Computed values

olivine-type lithium zinc iodide by r²SCAN+rVV10 => volume 31.0 Å³ per atom [measured: volume 31.79 Å³/atom (diffraction)]
TiCrAs$_{2}$ (P$\bar{3}$m1, #164) by DFT-r2SCAN => volume 17.1 Å³ per atom
BaAgIn$_{3}$ (I4mm, #107) by DFT-r2SCAN => shear modulus of elasticity 23 GPa, elastic modulus (E) 59 GPa
InCr4Se8 (F-43m), (100) surface by DFT-r2SCAN => r2SCAN E$_{ads}$(CH$_{4}$, molecular) -0.06 eV
Cu2GeTeS2 (Cc), (001) surface by DFT-r2SCAN => surface energy γ 0.27 J/m²
α-magnesium nitride, neutral N monovacancy (V$_{N}$) by DFT-r2SCAN (remark: unsure) => ΔM$_{tot}$ per vacancy 0.00 μB
Ca5VO6 (C2/m) by DFT-r2SCAN => energy to create one oxygen vacancy on a crystal facet 6.09 eV
cubic barium zirconate by DFT-r2SCAN => shear modulus of elasticity 101 GPa, elastic modulus (E) 250 GPa [measured: shear modulus 103 GPa, Young's modulus 240.5 GPa (polycrystal, 96% dense, 298 K)]
MgZn2Te3 (Cc), (010) surface by band alignment (HSE06, as a correction to r²SCAN+rVV10) => HSE06 driving force for photocatalytic H₂ evolution at pH 7 0.73 eV, E(O₂/H₂O) − E$_{V}$ (HSE06, pH 7) 0.63 eV, lower of the HER and OER driving forces at pH 7 for the most stable facet (HSE06) 0.63 eV
HfZr3N (Pmn21), (010) surface by DFT-r2SCAN => r2SCAN-calculated fluorine adsorption energy ΔE_F -3.112 eV
LaSeS (P2$_{1}$/c, #14) by r²SCAN+rVV10 => K$_{0}$ 73 GPa
Zn$_{2}$OSe (I$\bar{4}$2d, #122) by the study of doping limits (r²SCAN, against HSE06's band edges) => n-type doping limit below the conduction band minimum -1.04 eV, VBM-referenced Fermi energy at the hole-doping limit 0.03 eV
In$_{8}$RuSi$_{7}$O$_{28}$ (Cm, #8) by B3LYP => E$_{form}$ -2.26 eV/atom
HfTe (R$\bar{3}$m, #166) by r²SCAN+rVV10 => density ρ 9.03 g/cm^3, decomposition energy ΔE$_{d}$ (compound minus competing phases) 408 meV per atom, energy of cohesion 5.00 eV/atom, electronic DOS g(E$_{F}$) 1.07 per eV per atom
Zn$_{2}$SiSe$_{4}$ (I$\bar{4}$2m, #121), neutral Zn monovacancy (V$_{Zn}$) by r²SCAN+rVV10 => ΔM$_{tot}$ per vacancy 2 μB
Rh$_{4}$GaGe$_{3}$(10$\bar{1}$1) surface (R3, #146) by learned potential, on a structure that it relaxed and DFT didn't => MLIP adsorption energy of O (MLIP-relaxed structure, no DFT relaxation) 0.87 eV
MgNiSi$_{2}$(10$\bar{1}$) surface (P2$_{1}$/m, #11), ISPIN = 1 by DFT-r2SCAN => work function Φ 3.90 eV
G-phase MnAl$_{12}$(310) surface by DFT-r2SCAN => surface energy γ 1.16 J/m²
Sc$_{2}$TeS$_{2}$ (Immm, #71) by DFT-r2SCAN => electronic part of the relative permittivity at the r²SCAN level 8.85
V$_{5}$Ru$_{6}$Ge (P2/m, #10) by DFT-r2SCAN => max. atomic moment 0.84 μB, μ_0M_s 0.00 T, magnitude of the spin polarization at the Fermi level 0.00 %, energy of the lowest non-ferromagnetic order relative to the ferromagnetic state -11 meV per magnetic atom
Ca3CoRhO6 (C2/c) by r²SCAN+U => shear modulus of elasticity 57 GPa, elastic modulus (E) 148 GPa
Ba$_{7}$Ga$_{32}$SnO$_{56}$ (C2, #5), ISPIN = 1 by DFT-r2SCAN => E$_{form}$ -2.24 eV/atom
BaSnS$_{3}$ (Pnma, #62) by DFT-r2SCAN => self-trapped electron level depth 0.53 eV, energy gain on self-trapping of an excess electron 0.11 eV, E$_{ST}$ (electron localised on a metal or metalloid) 0.11 eV
TiPo (P6$_{3}$/mmc, #194) by DFT-r2SCAN => max. atomic moment 1.55 μB, μ_0M_s 0.00 T, magnitude of the spin polarization at the Fermi level 0.00 %